Calculations on B5P2AsSb2 (space group C2, monoclinic) with HSE yield a computed widest gap in the density of states around EF of 1.682 eV and a computed ε(lowest unoccupied) − ε(highest occupied) of 1.682 eV.

Calculations on ZrSnS2Se2 (space group P-3m1, trigonal) with HSE06+D3(BJ) yield a computed widest gap in the density of states around EF of 0.811 eV and a computed ε(lowest unoccupied) − ε(highest occupied) of 0.811 eV.

Calculations on Zn2PN3 (space group Cmc21) with TM yield a computed widest gap in the density of states around EF of 2.618 eV and a computed ε(lowest unoccupied) − ε(highest occupied) of 2.618 eV. In the lab, it shows a band gap of 4.2 eV (powder, N K-edge X-ray emission and absorption spectroscopy).

Calculations on neutral antisite Si on the Ge sublattice (Si_Ge) in ordered Sn0.5Ge1.5SiN4 (space group R-3m, rhombohedral) (56 atoms per supercell) with HSE yield a computed widest gap in the density of states around EF of 2.564 eV and a computed ε(lowest unoccupied) − ε(highest occupied) of 2.564 eV.